Computed values

| Compound | Symmetry | Case | Functional | Remark | Result | observed |
|---|---|---|---|---|---|---|
| WMoO6 | P21/m | at 8 GPa | SevenNet-0 (machine-learned potential) | - | average volume per atom 13.9 Å³ per atom | - |
| Ba₂ZrTiO₆ | P4mm | -1.2% biaxial strain in the (001) plane | DFT (PBE) | - | out-of-plane strain ε⊥ for the (001) orientation 1.713 % | - |
| PtGe₃Se₃Te | P4/mmm | +2% uniaxial strain along [110] | r2SCAN meta-GGA | - | mean transverse strain ε_trans -0.637 % | - |
| Mg₂ZnO₃ | P3m1 | -0.8% biaxial strain in the (0001) plane | mBJ | - | mh* (harmonic average over directions) 1.447 m_0 | - |
| In2V2O3S3 | C2 | - | DFT (PBE) | - | length of lattice vector a 10.82 angstrom; unit-cell parameter b 5.761 angstrom; lattice parameter c 6.270 angstrom; density 4.633 g/cc; average nearest-neighbour interatomic distance 2.147 angstrom; conventional unit cell angle β 119.3 deg | - |
| copper nickel tin sulfide | I4̄ | -0.75% biaxial strain in the (001) plane | DFT (PBEsol) | - | density of states N(E) averaged over approximately EF ± 0.2 eV 0.708 states/eV per atom; spin polarization near the Fermi level -9.61 %; highest spin magnetic moment among all atomic sites 0.248 Bohr magnetons; strain energy per atom 0.478 meV per atom; average in-plane stress (tensile positive) -0.511 GPa | - |
| Ir2Cu3Al3 | C2/m | - | SCAN | - | density of states N(E) averaged over approximately EF ± 0.2 eV 0.281 states/eV per atom | - |
| Al4TeSe2S | P3m1 | - | PET-MAD-S 1.6+D3(BJ) (machine-learned potential) | - | polycrystalline shear modulus in the Voigt-Reuss-Hill approximation 17.84 GPa; VRH-averaged elastic modulus E 44.59 GPa; elastic constant C11 91.84 GPa; elastic constant C12 24.52 GPa; elastic constant C13 10.45 GPa; elastic constant C33 31.99 GPa | - |
| MoCr₃O₈ | P2/m | -2.4% uniaxial strain along [001] | PET-OMat-S (machine-learned potential) | - | average volume per atom 10.5 Å³ per atom | - |
| Bi4S3Te3 | P2/m | - | HSE06 hybrid DFT | - | calculated Eg^dir 0.515 eV | Bi2Te1.5S1.5 (alloy, R-3m): band gap 0.2 eV (ARPES at 10-80 K) |
| strontium titanate | P4mm | - | rigid-ion Morse (force field) | doubtful | average volume per atom 12.1 Å³ per atom | SrTiO3 (Pm-3m): volume 11.85 Å³/atom (diffraction) |
| sulfur | P3₁21 | +0.75% biaxial strain in the (0001) plane | r²SCAN+D4 | - | average volume per atom 25.6 Å³ per atom | unstrained S (Fddd): volume 25.32 Å³/atom (diffraction) |
| Cu₂AuIn | F4̄3m | at 4 GPa | r²SCAN+D3(BJ) | - | density of states N(E) averaged over approximately EF ± 0.2 eV 0.245 states/eV per atom; avg. Fermi velocity vF 13.63 10⁵ m/s | - |
| cobalt(II) telluride | P6₃/mmc | - | DFT-LDA | - | average volume per atom 16.5 Å³ per atom | - |
| CuGaW₂O₈ | P2 | -4.5% biaxial strain in the (001) plane | DFT (PBE) | - | strain energy per atom 39.38 meV per atom; average in-plane stress (tensile positive) -13.35 GPa | - |
| Ag₂PbSnS₄ | C2/m | - | PET-OMat-S (machine-learned potential) | - | heat of formation -0.25 eV per atom | - |
| silicon diselenide | P3̄m1 | - | rev-vdW-DF2 | - | heat of formation -0.32 eV per atom | SiSe2 (phase not stated): formation enthalpy -177.6 kJ/mol (single crystal, 298.15 K, fluorine combustion calorimetry) |
| InGaAsBi | R3m | - | r²SCAN+SOC | - | lowest q = 0 optical phonon frequency ν_opt (minus sign if imaginary) 37.71 cm⁻¹ | - |
| Al₂PAs | R3m | -1.2% biaxial strain in the (0001) plane | GFN1-xTB (tight binding) | without LO-TO splitting | highest optical phonon frequency at Γ 401 cm⁻¹ | - |
| Rb₂PdC₂ | P3̄m1 | - | GW (G0W0 from PBE) | - | calculated electronic band gap 2.19 eV | optical gap 2.77 eV (at the absorption edge's inflection point, at an unstated temperature, by diffuse reflectance, on a powder) |
| Sr₂RuSnO₆ | P4/mmm | - | r2SCAN meta-GGA | - | heat of formation -2.24 eV per atom | - |
| LuNi5 | P6/mmm | - | r2SCAN meta-GGA | - | density of states N(E) averaged over approximately EF ± 0.2 eV 0.727 states/eV per atom; spin polarization near the Fermi level -50.42 %; highest spin magnetic moment among all atomic sites 0.434 Bohr magnetons | - |
| Ni6BPb2 | P-62m | - | r2SCAN meta-GGA | - | heat of formation 0.08 eV per atom | - |
| AgSbSe2 | R-3m | - | DFT-LDA | doubtful | density of states N(E) averaged over approximately EF ± 0.2 eV 0.135 states/eV per atom | - |